First-principles data

At the PBE level, PbGe in F-43m shows a mean atomic volume of 34.2 Å³ per atom.

According to PBEsol, Ga5AlN5Sb in P3m1 has a mean atomic volume of 13.6 Å³ per atom.

According to rev-vdW-DF2, Ge4SSe2Te in Pm (under biaxial strain of +2% in the (001) plane) has a mean atomic volume of 25.0 Å³ per atom.

At the PET-OMat-S (machine-learned potential) level, scandium indium aluminum nitride (ScIn2AlN4) in Pmm2 shows a mean atomic volume of 11.6 Å³ per atom.

At the PET-OMat-S (machine-learned potential) level, GeSi3O8 in P3 (under biaxial strain of -1% in the (10-10) plane) shows a mean atomic volume of 16.3 Å³ per atom.

According to PBEsol, BaPbHf2O6 in P4/mmm (+0.75% biaxial strain in the (110) plane) has a mean atomic volume of 14.2 Å³ per atom.

At the PET-OMat-S (machine-learned potential) level, Sc2InGaN4 in P2/m shows a mean atomic volume of 11.5 Å³ per atom.

At the PET-OMAD-S (machine-learned potential) level, NaLiTaNbO6 in R3 (under biaxial strain of -3% in the (11-20) plane) shows a mean atomic volume of 10.9 Å³ per atom.

At the LDA level, indium aluminum oxide (In3AlO6) in R3 shows a mean atomic volume of 11.3 Å³ per atom.

At the PBE+D3(BJ) level, InGaPSb in Pmm2 (under biaxial strain of +2% in the (001) plane) shows a mean atomic volume of 27.6 Å³ per atom.

At the PET-OMat-S (machine-learned potential) level, Al3AsSe3 in R3m shows a mean atomic volume of 24.0 Å³ per atom.

At the optB88-vdW level, Hg in C2/m shows a mean atomic volume of 30.3 Å³ per atom. Measurements on Hg (P21/c) find a volume of 45.13 Å³/atom (diffraction).

According to SevenNet-0 (machine-learned potential), calcium oxide (CaO2) in I4/mmm has a mean atomic volume of 12.5 Å³ per atom.

According to PBEsol, niobium vanadium carbide (Nb4VC5) in R-3m (under biaxial strain of +2% in the (11-20) plane) has a mean atomic volume of 10.9 Å³ per atom.

At the PBE level, SrPbP in P-6m2 (at 4 GPa) shows a mean atomic volume of 27.3 Å³ per atom.

According to PBE, ZrSiC2 in P3m1 (+3% [1-100] uniaxial strain) has a mean atomic volume of 13.7 Å³ per atom.

According to MACE-MPA-0 (machine-learned potential), HfTiN2O in Cm has a mean atomic volume of 11.1 Å³ per atom.

At the PBEsol level, K2ClBr in R-3m (under biaxial strain of +1% in the (0001) plane) shows a mean atomic volume of 33.1 Å³ per atom.

According to PBE, niobium iron boride (Nb3Fe20B6) in Fm-3m has a mean atomic volume of 10.6 Å³ per atom.

At the SevenNet-0 (machine-learned potential) level, copper thallium oxide (CuTlO2) in P4/mmm (under a pressure of 12 GPa, starting symmetry P4mm) shows a mean atomic volume of 11.7 Å³ per atom.

According to PBE, Al3B5Ge in Amm2 has a mean atomic volume of 10.5 Å³ per atom.

At the rev-vdW-DF2 level, Pb4Sb2S5Te2 in R-3m shows a mean atomic volume of 27.8 Å³ per atom.

According to PBEsol, KRbInCuCl6 in F-43m has a mean atomic volume of 24.9 Å³ per atom.

At the PET-OMat-S (machine-learned potential) level, tantalum vanadium oxide (TaVO5) in Pmn21 (under biaxial strain of -3% in the (100) plane) shows a mean atomic volume of 12.9 Å³ per atom. Experiment gives unstrained TaVO5 (Pnma) a volume of 16.19 Å³/atom (diffraction).

At the PBE level, B2AsSb in R3m (-1% [0001] uniaxial strain) shows a mean atomic volume of 16.2 Å³ per atom.

At the PBE level, tantalum tungsten carbide (Ta4WC5) in R-3m shows a mean atomic volume of 11.0 Å³ per atom.

According to SevenNet-0 (machine-learned potential), corundum-type In2O3 in R-3c has a mean atomic volume of 13.3 Å³ per atom. Experimentally, it has a volume of 12.61 Å³/atom (diffraction).

At the PET-MAD-S 1.6 (machine-learned potential) level, zirconium niobium nitride (ZrNb2N3) in Immm (under biaxial strain of -2% in the (001) plane) shows a mean atomic volume of 11.1 Å³ per atom.

At the PBE+U level, TlMnBO3 in P63/mmc shows a mean atomic volume of 12.9 Å³ per atom.

At the PET-OMAD-S (machine-learned potential) level, Si5C3Ge2 in R3m (+1% biaxial strain in the (0001) plane) shows a mean atomic volume of 14.0 Å³ per atom.

According to rev-vdW-DF2, SbBP2 in P3m1 (pressurized to 1.5 GPa) has a mean atomic volume of 19.0 Å³ per atom.

At the r2SCAN level, Sc3C2I in P-3m1 shows a mean atomic volume of 17.1 Å³ per atom.